DFT results

Calculations on dolomite-type BaSn(BO3)2 with r²SCANh (remark: without LO-TO splitting) yield a top optical phonon of 1257 cm⁻¹.
Calculations on dirubidium trimolybdate (Rb2Mo3O10) (space group C2/c) with r²SCANh (remark: without LO-TO splitting) yield a top optical phonon of 1009 cm⁻¹.
Calculations on La3Mo2O10 (space group P1) with r²SCAN+U (remark: without LO-TO splitting) yield a top optical phonon of 838 cm⁻¹.
In the lab, Gd2Hf2O7 (Fd-3m) shows a highest zone-centre phonon of 767 cm⁻¹ (powder, Raman). Calculations on Gd2Hf2O7 (space group Fd-3m) with DFT (r2SCAN) (remark: without LO-TO splitting) yield a top optical phonon of 790 cm⁻¹.
When Mg2GeO4 (Fd-3m) is measured, the highest zone-centre phonon is 777 cm⁻¹ (powder, Raman). With DFT (r2SCAN), we obtain for spinel magnesium orthogermanate (remark: without LO-TO splitting) a top optical phonon of 771 cm⁻¹.
With hybrid DFT (HSE06), we obtain for NdCu3S3 (space group P-31m) (remark: without LO-TO splitting) a top optical phonon of 328 cm⁻¹.
Calculations on ScMo2O6 (space group P21/c) with hybrid DFT (HSE06) (remark: without LO-TO splitting) yield a top optical phonon of 817 cm⁻¹.
Calculations on chalcopyrite magnesium silicon arsenide (space group I-42d) with r²SCAN+rVV10 (remark: without LO-TO splitting) yield a top optical phonon of 396 cm⁻¹.
Calculations on GaSiTe (space group R-3m) with r²SCAN+D4 (remark: without LO-TO splitting) yield a top optical phonon of 464 cm⁻¹.
When CuAlO2 (delafossite, R-3m) is measured, the highest zone-centre phonon is 767 cm⁻¹ (powder, Raman spectroscopy). Calculations on 2H delafossite copper(I) aluminate with r²SCAN0 (remark: without LO-TO splitting) yield a top optical phonon of 899 cm⁻¹.
Calculations on ordered Mg0.5Cd0.5SiP2 (space group I-4) with DFT (r2SCAN) (remark: without LO-TO splitting) yield a top optical phonon of 480 cm⁻¹.
Calculations on Hf3GeO8 (space group I-42m) with hybrid DFT (HSE06) (remark: without LO-TO splitting) yield a top optical phonon of 781 cm⁻¹.
Measurements on ZnAl2O4 (Fd-3m) find a highest zone-centre phonon of 758 cm⁻¹ (single crystal, Raman). With hybrid DFT (HSE06), we obtain for ZnAl2O4 spinel (space group Fd-3m) (remark: without LO-TO splitting) a top optical phonon of 785 cm⁻¹.
Calculations on KInBr4 (space group Pnna) with r²SCANh (remark: without LO-TO splitting) yield a top optical phonon of 246 cm⁻¹.
With HSEsol, we obtain for cadmium carbodiimide (CdCN2) (space group R-3m) (remark: without LO-TO splitting) a top optical phonon of 2075 cm⁻¹.
With DFT (r2SCAN), we obtain for LuP3O9 (space group Cc) (remark: without LO-TO splitting) a top optical phonon of 1329 cm⁻¹.
Calculations on thallium tetrafluoroaluminate (TlAlF4) (space group C2/c) with PBE0 (remark: without LO-TO splitting) yield a top optical phonon of 654 cm⁻¹.
Calculations on ordered Mg0.25Cd0.25Zn0.5S (space group I-42m) with r²SCANh (remark: without LO-TO splitting) yield a top optical phonon of 373 cm⁻¹.
With DFT (r2SCAN), we obtain for NaAg2GaF6 (space group P21/c) (remark: without LO-TO splitting) a top optical phonon of 534 cm⁻¹.
Calculations on scandium orthoarsenate (ScAsO4) (space group I41/a) with DFT (r2SCAN) (remark: without LO-TO splitting) yield a top optical phonon of 817 cm⁻¹.
Calculations on Ca2Pd3O8 (space group C2/m) with DFT (r2SCAN) (remark: without LO-TO splitting) yield a top optical phonon of 638 cm⁻¹.
Calculations on calcium pyroniobate (Ca2Nb2O7) (space group C2/m) with DFT (r2SCAN) (remark: without LO-TO splitting) yield a top optical phonon of 879 cm⁻¹.
Experimentally, GdInO3 (P63cm) has a highest zone-centre phonon of 607 cm⁻¹ (powder, Raman scattering). With DFT (r2SCAN), we obtain for hexagonal gadolinium indate (remark: without LO-TO splitting) a top optical phonon of 634 cm⁻¹.
With r²SCANh, we obtain for Al2SnO5 (space group Cmcm) (remark: without LO-TO splitting) a top optical phonon of 895 cm⁻¹.